Simulation summary

Task: estimate the DFT (r2SCAN) result for MgCuP [P4/nmm] (remark: without LO-TO splitting).
Answer: highest phonon wavenumber at q = 0 (without LO–TO splitting) 346 cm-1

Q: What does optB86b-vdW give for Hf2TaCN [R3m]?
A: The near-Fermi-level density of states (DOS, window half-width ≈ 0.2 eV) is 0.224 states/eV per atom.

Task: estimate the HSEsol result for wurtzite cadmium(II) selenide ((10-10)-plane biaxial strain: -2%).
Answer: cell volume per atom 27 Å^3/atom
As measured, unstrained CdSe (P63mc) has a volume of 28.05 Å³/atom (diffraction).

Q: What does GAM give for Mg2In2Br5Cl [I4/mmm]?
A: The G_VRH is 12.53 GPa, the isotropic Young's modulus in the Voigt–Reuss–Hill (VRH) scheme is 32.40 GPa, the highest Gamma-point phonon wavenumber of the calculated cell is 250.5 cm-1, the isotropic Poisson ratio (VRH) is 0.293, the isotropic aggregate V_P is 3.341 km/s and the speed of sound (shear waves, polycrystal) is 1.809 km/s.

Task: estimate the MVS result for RbK2InCl4 [P2/m] (remark: doubtful).
Answer: harmonic average of the effective mass of holes over crystal directions 3.334 mₑ

Task: estimate the rev-vdW-DF2 result for YGa4N5 (yttrium gallium nitride) [I4/m].
Answer: calculated direct band gap 1.400 eV

Task: estimate the hybrid DFT (HSE06) result for PSN [R-3].
Answer: lowest optical phonon frequency at Γ (imaginary shown as negative) -83.36 cm-1

Q: What does hybrid DFT (HSE06) give for SrAg2S2 (strontium silver sulfide) [I4/mmm] (lattice fixed to that of BaAg2S2)?
A: The calculated direct band gap is 1.341 eV.

Q: What does DFT (r2SCAN) give for Y2TiNbGe2 (yttrium titanium niobium germanide) [P-4m2] (remark: doubtful)?
A: The spin polarization near the Fermi level is 42.22 %.

Q: What does MS0 give for InB5P4As2 [P3m1]?
A: The near-Fermi-level density of states (DOS, window half-width ≈ 0.4 eV) is 0.131 states/eV per atom.

Task: estimate the DFT-PBEsol result for Cs2HfCl4Br2 [C2/m].
Answer: static relative permittivity 8

Q: What does DFT-PBEsol give for kesterite CZGeS ((100)-plane biaxial strain: +1%)?
A: The cell volume per atom is 18 Å^3/atom.

Task: estimate the PET-OMat-S (machine-learned potential) result for MnPd2Ga intermetallic [Fm-3m] (remark: without LO-TO splitting).
Answer: highest phonon wavenumber at q = 0 (without LO–TO splitting) 204 cm-1

Q: What does DFT-PBEsol give for Ag5Sn intermetallic [C2]?
A: The lowest optical phonon frequency at Γ (imaginary shown as negative) is 69.74 cm-1.

Q: What does DFT (r2SCAN) give for YPdAu4 intermetallic [F-43m]?
A: The near-Fermi-level density of states (DOS, window half-width ≈ 0.2 eV) is 0.531 states/eV per atom, the Drude plasma energy ħω_p averaged over directions is 4.694 eV and the bulk resistivity × MFP, directional mean is 13.64 10⁻¹⁶ Ω m².

Q: What does hybrid DFT (HSE06) give for YAgP [P-6m2]?
A: The elastic constant C13 is 44.64 GPa, the elastic constant C33 is 139.3 GPa, the elastic constant C44 is 53.07 GPa, the isotropic Poisson ratio (VRH) is 0.332, the isotropic aggregate V_P is 4.815 km/s and the speed of sound (shear waves, polycrystal) is 2.413 km/s.

Task: estimate the PET-OMAD-S (machine-learned potential) result for B2 barium monotelluride ((001)-plane biaxial strain: -1%).
Answer: cell volume per atom 36 Å^3/atom
In the lab, unstrained BaTe (Fm-3m) shows a volume of 42.62 Å³/atom (diffraction).

Task: estimate the hybrid DFT (HSE06) result for chalcopyrite magnesium silicon diphosphide [I-42d] (+1% [110] uniaxial strain).
Answer: calculated direct band gap 1.947 eV
In experiments on unstrained MgSiP2 (chalcopyrite, I-42d), the band gap is 2.03 eV.

Task: estimate the hybrid DFT (HSE06) result for BaTa2O6 [P4/mmm] (on the lattice of SrTa2O6).
Answer: calculated direct band gap 4.093 eV
Experimentally, unstrained BaTa2O6 (tetragonal, P4/mbm) has a band gap of 3.8 eV.

Task: estimate the PET-OMAD-S (machine-learned potential) result for Ba2Lu2AgAuSe2Te4 [Amm2].
Answer: E_form -1.2 eV per atom

Q: What does GFN1-xTB (tight binding) give for TaPt8 intermetallic [I4/mmm]?
A: The cell volume per atom is 17 Å^3/atom.

Q: What does DFT-PBEsol give for YBC [P-6m2]?
A: The cell volume per atom is 10 Å^3/atom.

Task: estimate the rev-vdW-DF2 result for PtAl4Si (platinum aluminum silicide) [P4/mmm].
Answer: cell volume per atom 18 Å^3/atom

Task: estimate the PET-OMAD-S+D3(BJ) (machine-learned potential) result for Ga5Al2P3Sb4 [R3m].
Answer: lowest optical phonon frequency at Γ (imaginary shown as negative) 27.22 cm-1